First-principles data

trigonal Na₆OTe₂ (space group P-3m1) was studied in PBEsol, where its formation energy from the elements equals -1.01 eV/atom.
Within vdW-DF-cx, Ni3Sn (space group P63/mmc) (+2.4% uniaxial strain along [1-100], other dimensions held) is found to have a DOS within ~0.2 eV of E_F of 0.622 states/eV per atom.
Within r2SCAN, LiNiO2 (space group P21/c) is found to have a highest Γ-point phonon frequency of the simulation cell of 591.4 1/cm and a highest spin moment of any atom of 0.853 μB.
Within SOGGA11-X, tetragonal AuHg₂AlS₄ (space group I-42m) is found to have a cell volume per atom of 24.1 Å3/atom.
Within r2SCAN, CsNaIn2Si2 (space group P4mm) is found to have a formation energy from the elements of -0.01 eV/atom.
trigonal SrBi₂S₆ (space group P-31m) (under uniaxial strain of +1% in the [1-100] direction) was studied in mBEEF, where its cell volume per atom equals 28.7 Å3/atom.
Within HSE06, trigonal Ta₄Nb₂C₃ (space group P3m1) (remark: doubtful: it includes the strain energy of another functional's geometry) is found to have a formation energy from the elements of -0.75 eV/atom.
orthorhombic Tl₂SBr₃Cl₃ (space group Fmm2) was studied in LDA, where its ⟨ε_∞⟩ equals 6.903 and its zero-frequency electronic refractive index (directional average) equals 2.627.
Within rev-vdW-DF2, ZrInGa2 (space group I-4m2) is found to have a formation energy from the elements of -0.40 eV/atom.
tetragonal MgIn₂SnAs₄ (space group I-42m) (+0.5% isotropic strain within the (001) plane) was studied in rMGGAC (remark: doubtful: the run may have ended in a false, metastable or unconverged electronic or spin state), where its theoretical energy band gap equals 1.33 eV.
rhombohedral ordered Hg₀.₈Zn₀.₂S₀.₄Te₀.₆ (space group R3m) was studied in Stillinger-Weber (force field), where its cell volume per atom equals 28.9 Å3/atom.
tetragonal CuAgZnSiS₄ (space group I-4) was studied in r2SCAN, where its formation energy from the elements equals -0.63 eV/atom.
Within PBEsol, hexagonal Ti₄InSnC₂ (space group P-6m2) (remark: without LO-TO splitting) is found to have an ω_max(Γ) of 639 1/cm.
tetragonal ordered FeAl₀.₂₅Ga₀.₇₅Ge (space group I4mm) was studied in HSE06, where its theoretical energy band gap equals 0.00 eV.
magnetite (Fe3O4) (space group Fd-3m) was studied in HSE06, where its cell volume per atom equals 10.8 Å3/atom. In experiments on Fe3O4 (Fd-3m), the volume is 10.58 Å³/atom (293 K, diffraction).
LaPtZn (space group P-6m2) was studied in WC, where its DOS within ~0.2 eV of E_F equals 0.626 states/eV per atom and its Fermi velocity averaged over the Fermi surface equals 4.808 10⁵ m/s.
Within PBEsol, cubic LiLuPdSn (space group F-43m) is found to have a minimum optical phonon frequency ω_min at the Γ point (imaginary modes negative) of 136.4 1/cm and a signed birefringence (n_ε − n_ω) of 0.000.
Within PBEsol, triclinic ordered CsAsTe₀.₅S₀.₅Se₂ (space group P1) is found to have a cell volume per atom of 33.8 Å3/atom.
Within r2SCAN, tetragonal ordered CsNaS₀.₅Te₀.₅ (space group P4mm) is found to have a cell volume per atom of 35.3 Å3/atom.
hexagonal Nb₄GaGeC₂ (space group P-6m2) was studied in HSE06, where its theoretical energy band gap equals 0.00 eV.
Pt4AgTiCu4 (space group Pmmm) (-4.5% biaxial strain in the (100) plane) was studied in optB88-vdW, where its cell volume per atom equals 14.3 Å3/atom.
Within MS-B86bl, orthorhombic ordered In₀.₂₅Ga₀.₅Al₀.₂₅Sb (space group Amm2) (-1% isotropic strain within the (100) plane) is found to have a cell volume per atom of 30.6 Å3/atom.
rhombohedral Ca₃Al₂Te₆ (space group R3) was studied in PBEsol, where its average electron effective mass equals 1.13 m₀.
Within r2SCAN+SOC, hexagonal NbRu₃ (space group P6₃/mmc) is found to have a DOS within ~0.2 eV of E_F of 1.290 states/eV per atom.
Within r2SCAN, cubic Ti₂NbCu (space group Fm-3m) (keeping the Ti₂NbPd lattice) is found to have a DOS within ~0.2 eV of E_F of 0.939 states/eV per atom, a Fermi velocity averaged over the Fermi surface of 2.701 10⁵ m/s, a directionally averaged bare plasma frequency of 3.824 eV and a ρ_0λ averaged over transport directions of 10.65 10⁻¹⁶ Ω m².
Within r2SCAN+rVV10, monoclinic MgMoO₄ (space group C2/c) is found to have a total energy with respect to the Cmcm structure of 21.81 meV/atom.
trigonal Ti₂Ru₃Sn (space group P-3m1) was studied in PBEsol, where its Voigt–Reuss–Hill shear modulus equals 120.0 GPa, its aggregate Young's modulus Y (VRH) equals 306.6 GPa, its c11 equals 385.9 GPa, its c12 equals 156.7 GPa and its c13 equals 151.3 GPa.
orthorhombic Pb₂MnO₃ (space group Immm) was studied in HSE06 (remark: not the ground state), where its formation energy from the elements equals -1.04 eV/atom.
tetragonal MgB₂S₄ (space group I4/m) was studied in M11-L, where its hole effective mass (harmonic mean over directions) equals 0.734 m₀.
Within r2SCAN, cubic K₂NiF₆ (space group Fm-3m) is found to have a cell volume per atom of 14.3 Å3/atom.
trigonal TlGeSbCl₆ (space group P312) was studied in PBEsol, where its hole effective mass (harmonic mean over directions) equals 0.651 m₀, its Voigt–Reuss–Hill shear modulus equals 5.06 GPa, its aggregate Young's modulus Y (VRH) equals 13.80 GPa, its c11 equals 29.58 GPa and its c12 equals 20.12 GPa.
Within PBEsol+DMFT, orthorhombic Sc₂TiS₄ (space group Cmmm) (keeping the Sc₂HfS₄ lattice) is found to have a largest paramagnetic-state d-shell local moment at long times of 0.706 μB, a largest instantaneous d-shell magnetic moment of 1.617 μB and a mass enhancement factor of 1.612.